DFT results

Calculations on La2FeAlO6 [C2/m, #12] with revPBE yield a net moment of 0.50 μB/atom. Calculations on ordered Ba0.5Sr0.5RuO3 [Imm2, #44] ((001)-plane biaxial strain: -2%) with r²SCAN yield a net moment of 0.40 μB/atom. Calculations on MnCoS [F-43m, #216] (P = 6 GPa) with WC yield a net moment of 1.33 μB/atom. Calculations on Pd2PtNi5 [Cmmm, #65] with WC yield a net moment of 0.55 μB/atom. Calculations on Co4NiGe [P-6m2, #187] with LAK yield a net moment of 1.24 μB/atom. With WC, we obtain for IrRhCo2 [Cm, #8] (+1% axial strain in the [010] direction) a net moment of 0.62 μB/atom. With PBE, we obtain for VNbS4 [Cmmm, #65] ((001)-plane biaxial strain: +2%) a net moment of 0.18 μB/atom. With PBE, we obtain for hexagonal perovskite rubidium nickel trichloride (-1% axial strain in the [0001] direction) a net moment of 0.40 μB/atom. Calculations on CeAgCuGe2 [I-4m2, #119] ((001)-plane biaxial strain: +1%) with PBE yield a net moment of 0.14 μB/atom. Calculations on an atomically thin sheet of CoNiBr4 (+2.25% equibiaxial in-plane strain) with LDA+U yield a net moment of 0.83 μB/atom. With HSE03, we obtain for Ca2TiCrO6 [P4/mmm, #123] a net moment of 0.20 μB/atom. With LDA, we obtain for FeCoPtNi [Pmmm, #47] a net moment of 1.33 μB/atom. Experiment gives Fe0.25Co0.25Ni0.25Pt0.25 (alloy, Fm-3m) a saturation moment per atom of 1.456 μB (50 K, isothermal magnetization curve). Calculations on rutile vanadium(IV) oxide (uniaxial strain ∥ [001]: -3.6%, transverse dimensions constant) with PBE yield a net moment of 0.32 μB/atom. With PBE, we obtain for Fe5Pt2 [C2/m, #12] a net moment of 1.99 μB/atom. With PBE, we obtain for FeNi3Si2 [P-3m1, #164] a net moment of 0.18 μB/atom. Calculations on iron(III) titanate [Cmc21, #36] (-3% axial strain in the [100] direction) with PBE yield a net moment of 0.00 μB/atom. Calculations on silver chromium diselenide [R3m, #160] ((0001)-plane biaxial strain: +0.5%) with PBE+U yield a net moment of 0.75 μB/atom. Measurements on unstrained AgCrSe2 (hexagonal delafossite-type, polar R3m) find a saturation moment per atom of 0.7 μB (single crystal, in a saturating field, pulsed-field magnetization). Calculations on Gd4NiGa12 [Im-3m, #229] with PBE+U yield a net moment of 0.00 μB/atom. With vdW-DF-cx, we obtain for MnPtPdNi [Pmmm, #47] a net moment of 1.17 μB/atom. With PBE+U, we obtain for Ta3V4ReO20 [Pm, #6] a net moment of 0.07 μB/atom. With rSCAN, we obtain for L10 PdMn (remark: not the ground state) a net moment of 2.28 μB/atom. Calculations on an atomically thin sheet of vanadium(IV) selenide (uniaxial Δa/a_0 = +1%, with a the shortest lattice vector) with HSEsol (remark: not the ground state; doubtful) yield a net moment of 0.40 μB/atom. Calculations on Mn3AsO7 [R3m] with r²SCAN yield a net moment of 1.09 μB/atom. Calculations on SbVP2Cl2 [P-6m2, #187] (at the lattice parameters of SbVP2Br2) with LDA yield a net moment of 0.00 μB/atom. Calculations on Mg7Mn5O12 [P3m1, #156] with r²SCAN yield a net moment of 0.21 μB/atom. Calculations on Sr2RuNbO6 [P4/mmm, #123] (biaxially strained by +3% in the (001) plane, cell otherwise fixed) with PBE yield a net moment of 0.13 μB/atom. Calculations on MnRh2Lu [Fm-3m, #225] (at the lattice parameters of MnRh2Ti) with PBE yield a net moment of 1.07 μB/atom. Calculations on LaFeS3 [Pm-3m, #221] with LDA yield a net moment of 0.51 μB/atom. Calculations on an atomically thin sheet of chromium sulfur bromide (ε_yy = +2.4%, other strain components zero, y in-plane and ⊥ shortest lattice vector) with HSE06 yield a net moment of 1.00 μB/atom. With HSE06, we obtain for CdCuSn2O6 [R3, #146] a net moment of 0.10 μB/atom. With r²SCAN, we obtain for Sr2CuTeO6 [I4/m] (+2.4% biaxial strain in the (001) plane) a net moment of 0.10 μB/atom. With HSE06, we obtain for Mn3PO7 [R3m, #160] a net moment of 1.09 μB/atom.